First-principles data

Task: estimate the GGA-PBEsol result for rhombohedral Al3GaO6 (R3) ((11-20) plane strained biaxially by +0.75%).
Answer: strain energy Es 1.282 meV/atom and mean in-plane normal stress in the tension-positive convention 3.408 GPa

Q: What does GGA-PBEsol give for Hf2GeO6 (Immm)?
A: The calculated band gap is 0.67 eV.

Q: What does PET-OMAD-S+D3(BJ) (machine-learned potential) give for In5P4As (I-4)?
A: The enthalpy of formation is -0.15 eV per atom.

Experiment gives unstrained LaCl3 (P63/m) a band gap of 7.0 eV.
Q: What does HSE06@PBE give for hexagonal lanthanum(III) chloride ((0001) plane strained biaxially by +2.4%)?
A: The calculated lowest direct band-gap energy E_dir is 6.385 eV.

Task: estimate the GGA-PBEsol result for In4B2P3Sb2As (Cm).
Answer: cell volume per atom 21.0 Å^3/atom

Task: estimate the MACE-MPA-0 (machine-learned potential) result for cubic Cr6SiAs (Pm-3).
Answer: arithmetic mean of the Voigt and Reuss shear moduli 122.9 GPa, Hill-averaged Young's modulus 311.5 GPa, elastic stiffness coefficient c11 401.3 GPa, elastic stiffness coefficient c12 134.4 GPa, elastic stiffness coefficient c44 116.2 GPa and isotropic Poisson ratio (VRH) 0.268

Task: estimate the r²SCAN result for trigonal Si2GeSn (P3m1) ((0001) plane strained biaxially by +1.5%).
Answer: calculated band gap 0.00 eV

Q: What does GGA-PBEsol give for CuAu-ordered GaInSb2 (P-4m2)?
A: The bulk modulus K is 46 GPa.

Task: estimate the GGA-PBE result for trigonal NbTi2N3 (P-3m1) (ε_[0001] = -0.75%, uniaxial).
Answer: unit cell dimension a 3.040 Å, lattice parameter c 7.467 Å, density 6.408 g cm⁻³, mean nearest-neighbour distance 2.134 Å, shortest Ti–X distance (X in the first shell) 2.116 Å and longest center-to-vertex distance in the Ti coordination polyhedron 2.137 Å

Q: What does r²SCAN give for cubic TiCoY2O6 (Fm-3m) (lattice parameters set to La2CoTiO6 values)?
A: The DOS at the Fermi level is 0.436 states/eV per atom, the DOS spin polarization near EF is -100 % and the highest spin magnetic moment among all atomic sites is 2.548 μ_B.

Task: estimate the GGA-PBEsol result for Ti2CN (P4/mmm) (+2% biaxial strain in the (001) plane).
Answer: unit cell dimension a 3.063 Å, lattice parameter c 4.218 Å, density 5.111 g cm⁻³, mean nearest-neighbour distance 2.109 Å, shortest N–X distance (X in the first shell) 2.109 Å and longest center-to-vertex distance in the N coordination polyhedron 2.166 Å

Experimentally, SbNbO4 (Pna21) has a band gap of 3.12 eV (powder).
Q: What does GGA-PBEsol give for SbNbO4 (P21/c)?
A: The calculated lowest direct band-gap energy E_dir is 2.024 eV.

Q: What does PET-MAD-S 1.6+D3(BJ) (machine-learned potential) give for hexagonal GaInSSe (P-6m2) (remark: without LO-TO splitting)?
A: The maximum zone-center phonon frequency (no LO-TO splitting) is 327 cm⁻¹.

Task: estimate the Vashishta (force field) result for zinc blende indium(III) phosphide (F-43m) (ε_[111] = -2%, uniaxial).
Answer: softest optical mode frequency at q = 0 (negative if unstable) 324.6 cm⁻¹

In the lab, YSb (Fm-3m) shows a volume of 29.28 Å³/atom (diffraction).
Q: What does GGA-PBE give for rock salt yttrium antimonide (Fm-3m)?
A: The cell volume per atom is 29.8 Å^3/atom.

Q: What does PET-OMat-S (machine-learned potential) give for tetragonal SnTaSr2O6 (P4/mmm) (pressurized to 10 GPa)?
A: The cell volume per atom is 13.1 Å^3/atom.

Measurements on Co3Ti (Pm-3m) find a = 3.613 Å (cubic).
Task: estimate the GGA-PBEsol result for γ′-Co3Ti.
Answer: unit cell dimension a 3.556 Å, density 8.299 g cm⁻³, mean nearest-neighbour distance 2.514 Å, shortest Co–X distance (X in the first shell) 2.514 Å and longest center-to-vertex distance in the Co coordination polyhedron 2.514 Å

Q: What does r²SCAN give for monoclinic ReNbSi4 (C2/m) (remark: doubtful: it includes the strain energy of another functional's geometry)?
A: The enthalpy of formation is -0.41 eV per atom.

Q: What does r²SCAN give for tetragonal WGeSi (I4mm)?
A: The enthalpy of formation is -0.06 eV per atom.

As measured, unstrained VC (Fm-3m) has a volume of 9.14 Å³/atom (diffraction).
Task: estimate the rev-vdW-DF2 result for rock-salt VC (Fm-3m) (+2% biaxial strain in the (001) plane).
Answer: cell volume per atom 9.2 Å^3/atom

Task: estimate the GGA-PBEsol result for rhombohedral AlGaSc2S6 (R3) (ε_[0001] = +1%, uniaxial).
Answer: unit cell dimension a 6.275 Å, lattice parameter c 16.95 Å, density 3.266 g cm⁻³, mean nearest-neighbour distance 2.410 Å, shortest Ga–X distance (X in the first shell) 2.382 Å and longest center-to-vertex distance in the Ga coordination polyhedron 2.636 Å

Task: estimate the LDA result for Pb2ZrHfO6 (P4mm).
Answer: cell volume per atom 13.8 Å^3/atom

Task: estimate the optB88-vdW result for trigonal ZrRbCsF6 (P3m1) (remark: doubtful: it includes the strain energy of another functional's geometry).
Answer: enthalpy of formation -3.64 eV per atom

Task: estimate the GGA-PBE result for InAl3P2As2 (Pm) (+1.6% biaxial strain in the (001) plane).
Answer: longest center-to-vertex distance in the Al coordination polyhedron 2.496 Å and εzz (z normal to the (001) plane) -0.806 %

Task: estimate the GGA-PBEsol result for rhombohedral zinc silicon nitride (R3m) ((0001) plane strained biaxially by -1.2%).
Answer: cell volume per atom 10.3 Å^3/atom

Task: estimate the r²SCAN+rVV10 result for tetragonal PZT 50/50 (I4mm) (remark: doubtful: it relaxed to a cell whose proportions differ from the given one's by over 8%).
Answer: cell volume per atom 13.4 Å^3/atom

Task: estimate the rev-vdW-DF2 result for WMoS4 (Cc).
Answer: density 6.317 g cm⁻³, mean nearest-neighbour distance 2.411 Å, unit cell dimension a 12.84 Å, cell length b 6.345 Å, lattice parameter c 5.495 Å and β (conventional cell) 106.6 deg

Task: estimate the PET-MAD-S 1.6 (machine-learned potential) result for monoclinic Sc5GaN6 (Cm) (remark: without LO-TO splitting).
Answer: maximum zone-center phonon frequency (no LO-TO splitting) 678 cm⁻¹

Q: What does GGA-PBEsol give for ZrPt2NiSi4 (Pm)?
A: The calculated band gap is 0.00 eV.

Task: estimate the TPSS result for tetragonal GeSi5 (I-4m2) (pressurized to 2 GPa).
Answer: cell volume per atom 20.3 Å^3/atom

Task: estimate the MACE-MPA-0 (machine-learned potential) result for tetragonal Sb2S2Te (I41md) (remark: doubtful: it relaxed to a cell whose proportions differ from the given one's by over 8%).
Answer: cell volume per atom 34.8 Å^3/atom

Q: What does GGA-PBE give for antiperovskite La3AlN (Pm-3m)?
A: The isotropic Poisson ratio (VRH) is 0.233, the isotropic aggregate VP is 4.718 km s⁻¹, the polycrystalline shear wave velocity is 2.786 km s⁻¹ and the elastic Debye temperature θD is 306.6 K.